crystal & symmetry & theory & volume [Å³/atom] & measured \\
\hline
CaC2-type LaC$_2$ & - & rVV10 & 17.4 & volume 16.95 Å³/atom (diffraction) \\
MoAg$_2$I$_4$O$_{14}$ & No. 15 & BLYP & 17.3 & volume 14.80 Å³/atom (293 K, diffraction) \\
orthorhombic HfSrO$_3$ & No. 62 & vdW-DF3-opt2 & 13.7 & - \\
InGdBa$_2$Te$_5$ & No. 36 & rVV10 & 37.5 & volume 35.32 Å³/atom (153 K, diffraction) \\
wurtzite ZnO & - & r²SCAN+D4 & 11.7 & volume 11.80 Å³/atom (diffraction) \\
B2 AlRh & - & revTPSS & 13.2 & - \\
Ca$_4$LaO$_{10}$B$_3$ & No. 8 & r²SCAN0 & 12.8 & volume 13.01 Å³/atom (diffraction) \\
RbScSe$_2$O$_6$ & No. 186 & rVV10 & 16.6 & volume 16.57 Å³/atom (298 K, diffraction) \\